- YScSi2O7 (space group C2/c), C2 order with 33% unlike pairs: DFT (PBEsol) computed electronic band gap 4.36 eV
- Ti3Ta2Nb2N7 (space group R3m), at 6 GPa: DFT (PBE) atomic volume 10.1 A^3/atom
- CoSbS (space group P2_13), -2.4% biaxial strain in the (001) plane, other dimensions held: PBE0 computed Eg (direct) 2.228 eV [expt.: unstrained CoSbS (Pbca): band gap 0.62 eV (single crystal, 10 K, absorption edge in optical conductivity)]
- niobium oxide Nb2O5 (space group Pmmn): r2SCAN meta-GGA formation energy from the elements -2.94 eV atom⁻¹ [expt.: Nb2O5 (phase not stated): formation enthalpy -2.8125 eV/atom (powder, 298.15 K)]